Calculated properties

ScGeSbTe4 (space group Cm), neutral Cu interstitial, 42-atom cell, from the pure elements by r²SCAN+SOC (remark: doubtful: it includes the strain energy of another functional's geometry) → ΔEf 0.2 eV
delta′-NbN (space group P63/mmc), Co substituting for Nb, 1 in 24 by PBEsol → N(E) within ~0.4 eV of EF 0.285 states/eV per atom, spin polarisation near the Fermi level -17.64 %, total magnetization of the cell 2.18 Bohr magnetons, largest single-site spin moment (m_max) 1.840 Bohr magnetons
trigonal HgBi₂(10-10) (space group #164), slab thickness = 7.8 Å by HISS+SOC (remark: doubtful) → N(E) within ~0.2 eV of EF 0.439 states/eV per atom
orthorhombic Ba₂TiSnO₆ (space group #38), substitutional La impurity at the Ba site (La_Ba), on 1 of 6 sublattice sites by TM → calculated widest band gap in the vicinity of the Fermi level 2.416 eV, calculated energy gap between occupied and unoccupied states 0.000 eV
Co2Sb3 (space group R-3c), (11-20) surface, 9.6 Å film by r2SCAN → mean NN distance 2.443 Å, z_max − z_min of the slab's atomic positions 8.526 Å, shortest interatomic contact 2.401 Å
ZrSnS3Se (space group P3m1), Al substituting for Sn (site 1 of 2), 1 in 6 by optB88-vdW (remark: doubtful: it includes the strain energy of another functional's geometry) → substitution energy -1.0 eV
Ba2PtPd (space group P21/m), (010) surface, 4.6 Å film by r2SCAN → calculated VBM–CBM gap 0.0 eV
GeBi2Te4 (space group R-3m) by HSE06 → calculated widest band gap in the vicinity of the Fermi level 1.047 eV, calculated energy gap between occupied and unoccupied states 1.047 eV; vs lab value: band gap = 0.19 eV (trigonal)
BaNiSn2 (space group R-3m), (11-20) surface, 6.5 Å film by r2SCAN → E_vac − EF 3.3 eV
monoclinic Hf₃Zr₂SSe₉ (space group #8), atomically thin sheet, number of layers: 1 by HSE12 → calculated minimum vertical band gap 1.553 eV
tetragonal ScHf₂Al₉ (space group #123), substitutional Pb impurity at the Al site (Pb_Al) (site 4 of 4), on 1 of 36 sublattice sites by PBEsol → substitution energy 1.6 eV
Ti3Ir (space group Fm-3m), (110) surface, 6.6 Å film by r2SCAN → mean NN distance 2.629 Å, z_max − z_min of the slab's atomic positions 4.772 Å, shortest interatomic contact 2.548 Å
tetragonal Hf₄CoAg (space group #123) by mBEEF → magnetic moment per atom 0.2 μB per atom
trigonal Nb₂WMoC₄(11-20) (space group #156), slab thickness = 7.4 Å by PET-OMat-S (machine-learned potential) → surface energy 2.9 J/m²
monoclinic W₄MoGe₅Si₅ (space group #8) by r2SCAN → lattice constant a 12.22 Å, lattice parameter b 4.622 Å, length of lattice vector c 8.002 Å
orthorhombic In₂TeMoO₈(010) (space group #65), slab thickness = 3.5 Å by HSE06 → E_vac − E_CBM 4.5 eV
tetragonal TaNb₆ (space group #139), neutral Ta vacancy (V_Ta), 35-atom supercell, Ta-rich conditions by OFR2 (remark: doubtful: it includes the strain energy of another functional's geometry) → ΔEf 3.0 eV
tetragonal LaAg₂Al₂(100) (space group #129), slab thickness = 11.0 Å by HSE06 (remark: doubtful: it includes the strain energy of another functional's geometry) → surface energy 1.2 J/m²
tetragonal Rh₃Ni₂ (space group #139), neutral antisite Ni on the Rh sublattice (Ni_Rh) (next to 8 Ni and 4 Rh), 25-atom supercell, Ni-rich conditions by MACE-MPA-0 (machine-learned potential) → ΔEf 0.1 eV
hexagonal TiCoAl (space group #189) by PBEsol → calculated VBM–CBM gap 0.0 eV
tetragonal In₅Sn₃ (space group #123) by r²SCAN+SOC → N(E) within ~0.4 eV of EF 0.446 states/eV per atom
tetragonal Sr₂Au₃Zn₄Al (space group #115) by HSE06 → N(E) within ~0.4 eV of EF 0.386 states/eV per atom
tetragonal TaFe₂Pt(100) (space group #119), slab thickness = 3.7 Å by HSEsol → N(E) within ~0.2 eV of EF 0.513 states/eV per atom, spin polarisation near the Fermi level -36.80 %, largest single-site spin moment (m_max) 3.242 Bohr magnetons
tetragonal WPd₁₂In₃ (space group #123), neutral antisite In on the Pd sublattice (In_Pd) (site 1 of 5), 32 atoms per supercell, pure elements as reference by rev-vdW-DF2 (remark: doubtful: it includes the strain energy of another functional's geometry) → ΔEf 1.2 eV
Cs₂MnBr₆, (111) slab, film thickness ~12 Å, plane indexed on the ordered lattice, Tl replacing the outermost Cs atoms by r2SCAN → E_vac − E_CBM 6.1 eV
Pt4Ni4Ga, (100) film, about 8 Å thick (on the ordered crystal's own axes) by PBEsol → E_vac − EF 4.9 eV
monoclinic CoI₂O₆ (space group #4) by r2SCAN → calculated VBM–CBM gap 1.6 eV; vs lab value: band gap = 3.7 eV (powder, optical absorption edge)
tetragonal Ti₃Pt₅(110) (space group #123), slab thickness = 4.7 Å by SevenNet-0 (machine-learned potential) → surface energy 1.0 J/m²
CrFe2GaC (space group P4/mmm), neutral Ga-on-Fe antisite, 30-atom cell by PBEsol+DMFT → largest long-lived d-shell local moment in the paramagnetic state 1.244 Bohr magnetons, largest instantaneous d-shell magnetic moment 2.308 Bohr magnetons
trigonal EuMg₂Sb₂ (space group #164) by PBEsol+SOC → N(E) within ~0.4 eV of EF 1.124 states/eV per atom, largest single-site spin moment (m_max) 6.570 Bohr magnetons, largest absolute orbital contribution to an atom's magnetic moment 0.250 Bohr magnetons
In2Ga2S3Se (space group Cm), sheet, 1 layer by HSE06@PBE (remark: doubtful) → E_vac − E_CBM 4.0 eV
orthorhombic Fe₅Sb₂As₂ (space group #44) by HSE06 (remark: doubtful: it includes the strain energy of another functional's geometry) → E_mix (ref. Fe₅Sb₄ and Fe₅As₄, both Imm2) 37.88 meV per atom